{"formula": "rhombohedral Cd3Mg2S4Se", "sg": "R3m, No. 160", "case": "-0.75% (10-10) biaxial strain", "xc": "GGA-PBEsol", "remark": "without LO-TO splitting", "top zone-centre optical mode [1/cm]": 370}
{"formula": "trigonal Al2NP", "sg": "P3m1, No. 156", "case": "at 2.5 GPa", "xc": "r²SCAN", "unit-cell edge length a [Å]": 3.438, "lattice constant c [Å]": 5.725, "density [g/cc]": 2.804, "average nearest-neighbor distance ⟨d_NN⟩ [Å]": 2.011, "minimum distance from Al to its nearest neighbors [Å]": 1.885, "longest Al bond length in the first coordination shell [Å]": 2.042}
{"formula": "orthorhombic Zn3MgS3Te", "sg": "Pmn21, No. 31", "xc": "r2SCAN+D4", "calculated minimum direct band gap [eV]": 2.772}
{"formula": "trigonal ZnCd2Te3", "sg": "P3m1, No. 156", "case": "(0001) in-plane biaxial strain of +1%, no out-of-plane cell relaxation", "xc": "AM05", "strain energy per atom [meV per atom]": 1.833, "half-trace of the in-plane stress tensor (compression negative) [GPa]": 0.895}
{"formula": "tetragonal HfSb2", "sg": "P4/nmm, No. 129", "xc": "rMS-RPBEl", "mean atomic volume [Å3/atom]": 23.9, "expt.": "HfSb2 (Pnnm): volume = 24.00 Å³/atom (diffraction)"}
{"formula": "tetragonal Zr6CO5", "sg": "P4/mmm, No. 123", "xc": "SevenNet-l3i5 (machine-learned potential)", "bulk modulus B [GPa]": 223}
{"formula": "monoclinic GaHg2AgSe3S", "sg": "Cm, No. 8", "xc": "r²SCAN", "highest zone-center phonon frequency of the computed cell [1/cm]": 316.2, "mixing energy relative to AgHg2GaSe4 and AgHg2GaS4 in the I-42m structure [meV per atom]": 2.055}
{"formula": "rhombohedral ScAs3S6", "sg": "R3m, No. 160", "xc": "HSE06+D3(BJ)", "lowest zone-center optical phonon frequency (negative if imaginary) [1/cm]": -28.28}
{"formula": "orthorhombic Ba2As2O7", "sg": "Imma, No. 74", "xc": "r²SCAN", "conduction-band effective mass [mₑ]": 0.33}
{"formula": "orthorhombic CuKS", "sg": "Cmcm, No. 63", "xc": "r2SCAN+D3(BJ)-ATM", "conduction-band effective mass [mₑ]": 0.55}
{"formula": "hexagonal MnCd2S3", "sg": "P63mc, No. 186", "case": "+2% (11-20) biaxial strain", "xc": "r²SCAN", "remark": "not the ground state", "lowest zone-center optical phonon frequency (negative if imaginary) [1/cm]": 26.34}
{"formula": "NiAs-type AlP", "sg": "P63/mmc, No. 194", "xc": "GFN1-xTB (tight binding)", "lowest zone-center optical phonon frequency (negative if imaginary) [1/cm]": 148.7}
{"formula": "trigonal ZrTiC", "sg": "P3m1, No. 156", "xc": "r2SCAN+rVV10", "basal-plane resistivity scaling figure of merit (ρ_0λ) [10⁻¹⁶ Ω m²]": 13.76, "c-axis resistivity–mean free path product [10⁻¹⁶ Ω m²]": 33.08}
{"formula": "hexagonal LaGeAl", "sg": "P-6m2, No. 187", "xc": "GGA-PBEsol", "remark": "doubtful", "electrical resistivity at 300 K [μΩ·cm]": 48.8, "expt.": "LaGeAl (body-centred tetragonal, LaPtSi type, I41md): resistivity = 68 μΩ cm (single crystal, 300 K)"}
{"formula": "B2 FeCo", "sg": "Pm-3m, No. 221", "xc": "HSE", "DOS near E_F (about ±0.2 eV) [states/eV per atom]": 0.129, "spin polarization around the Fermi energy [%]": 78.16, "max. atomic spin moment m_s [Bohr magnetons]": 3.337, "expt.": "ordered moment = 2.9 μB (for Fe)"}
{"formula": "tetragonal Sr2Ge3Al5", "sg": "P-4m2, No. 115", "xc": "HISS", "remark": "doubtful", "DOS near E_F (about ±0.2 eV) [states/eV per atom]": 0.311}
{"formula": "hexagonal AlNiAgHf", "sg": "P63mc, No. 186", "xc": "r²SCAN", "mean atomic volume [Å3/atom]": 16.2}
{"formula": "tetragonal PbLiCa", "sg": "I4/mmm, No. 139", "xc": "WC", "lowest zone-center optical phonon frequency (negative if imaginary) [1/cm]": 43.78}
{"formula": "MgPb3Sn2Se6", "sg": "P3m1", "case": "+5.4% shear strain between [11-20] and [1-100]", "xc": "HISS", "remark": "doubtful: the cells may differ in a second way, such as a distortion that only some of them made, so their differences needn't come from the stated change", "calculated minimum direct band gap [eV]": 0.564, "strain energy per atom [meV per atom]": 4.605, "τ [GPa]": 1.055}
{"formula": "orthorhombic Al2TiSi", "sg": "Cmcm, No. 63", "case": "at the lattice parameters of ZrAl2Si", "xc": "GGA-PBEsol", "electrical resistivity at 300 K [μΩ·cm]": 41.5}
{"formula": "monoclinic Au2AgKSe2", "sg": "C2/m, No. 12", "xc": "PET-OMat-S (machine-learned potential)", "remark": "without LO-TO splitting", "top zone-centre optical mode [1/cm]": 239}
{"formula": "hexagonal Sn2Ti3Zr3Si", "sg": "P-62m, No. 189", "xc": "HISS", "mean atomic volume [Å3/atom]": 19.5}
{"formula": "tetragonal ordered Hf0.5Zr1.5Hg", "sg": "P4mm, No. 99", "xc": "GGA-PBEsol", "elastic stiffness coefficient c33 [GPa]": 122.7, "elastic stiffness coefficient c44 [GPa]": 83.95, "Hill-averaged Poisson ratio": 0.392, "longitudinal wave velocity of the polycrystalline aggregate [km/s]": 3.629, "S-wave velocity of the polycrystalline material [km/s]": 1.530, "elastic Debye temperature θ_D [K]": 185.2}
{"formula": "tetragonal HgNaKTe2", "sg": "I-4m2, No. 119", "xc": "vdW-DF3-opt1", "G_VRH [GPa]": 6.59, "isotropic Young's modulus in the Voigt–Reuss–Hill (VRH) scheme [GPa]": 17.93, "elastic stiffness coefficient c11 [GPa]": 40.22, "elastic stiffness coefficient c12 [GPa]": 11.40, "elastic stiffness coefficient c13 [GPa]": 13.14, "elastic stiffness coefficient c33 [GPa]": 37.63}